Computed values

| Crystal | Space group | Case | experimental value | Functional | Result |
|---|---|---|---|---|---|
| AuIn3Sb2Te2 | P-4m2 | - | - | r2SCAN+rVV10 | net magnetic moment 0.00 μB/atom |
| SrPb<sub>2</sub>TeO<sub>6</sub> | No. 148 | - | - | DFT-r2SCAN | density 7.79 g/cm³; energy above competing phases 7 meV/atom; cohesive energy 4.36 eV/atom |
| Li<sub>2</sub>SrRh<sub>2</sub> | No. 139 | - | - | DFT-r2SCAN | formation energy 0.05 eV/atom |
| Ba<sub>3</sub>Mn<sub>2</sub>As<sub>2</sub>Te<sub>2</sub> | No. 139 | - | - | DFT-r2SCAN | density 5.73 g/cm³; cohesive energy 3.95 eV/atom |
| BaSn<sub>2</sub> | No. 11 | spin polarization neglected | BaSn2 (P-3m1): volume 34.65 Å³/atom (293 K, diffraction) | DFT-PBE | volume 38.9 Å³/atom |
| TlMn<sub>2</sub>F<sub>6</sub> | No. 119 | - | - | r2SCAN+U | volume 14.9 Å³/atom |
| Lu5Cr3O12 | P21/c | - | - | r2SCAN+U | largest atomic moment 2.39 μB; magnetisation 0.00 T; lead of parallel spins over the best other order -15 meV per magnetic atom |
| LaY<sub>2</sub>GaO<sub>6</sub> | No. 4 | - | - | DFT-HSE06 | calculated least direct gap 6.29 eV |
| Na<sub>2</sub>Li<sub>2</sub>SrP<sub>2</sub> | No. 166 | - | - | DFT-r2SCAN | volume 20.9 Å³/atom |
| ZrBe<sub>2</sub>P<sub>2</sub> | No. 194 | - | - | DFT-r2SCAN | bulk modulus 128 GPa; shear modulus 71 GPa; Young's modulus 180 GPa |
| Rb2PoF6 | Fm-3m | - | - | PBE0 | calculated least direct gap 7.12 eV; density 4.19 g/cm³; energy above competing phases 86 meV/atom |
| GaAl2CrO6 | Cm | - | - | r2SCAN+U | energy above competing phases 62 meV/atom |
| RbCrS2 | R-3m | - | - | r2SCAN+rVV10 | formation energy -1.24 eV/atom |
| RhSCl | No. 164 | - | - | r2SCAN+D4 | formation energy -0.79 eV/atom |
| BaGeF4 | C2/m | - | - | DFT-HSE06 | calculated least direct gap 5.49 eV |
| PbCu<sub>2</sub>O<sub>2</sub> | No. 15 | - | - | DFT-PBE | net magnetic moment 0.00 μB/atom |